DFT results

| Crystal | Space group | System | Functional | Atomic volume [A^3/atom] | observed |
|---|---|---|---|---|---|
| Li$_5$NBr$_2$ | #71 | - | DFT-PBEsol | 16.8 | - |
| zincblende BeSe | #216 | +2.4% isotropic strain within the (111) plane | CAM-B3LYP | 17.7 | - |
| MgGeN$_2$ | #166 | +1.5% isotropic strain within the (10-10) plane | PET-OMAD-S (machine-learned potential) | 9.7 | - |
| MgHf$_2$C | #160 | - | SCAN | 17.9 | - |
| BeMg$_3$S$_2$Se$_2$ | #160 | - | vdW-DF-cx | 22.2 | - |
| MnP-type VS | - | - | MS0 | 13.6 | volume 14.11 Å³/atom (diffraction) |
| Cs4Br3I | Cmmm | - | AM05 | 51.7 | - |
| CuAl$_4$ | #166 | - | vdW-DF2 | 16.1 | - |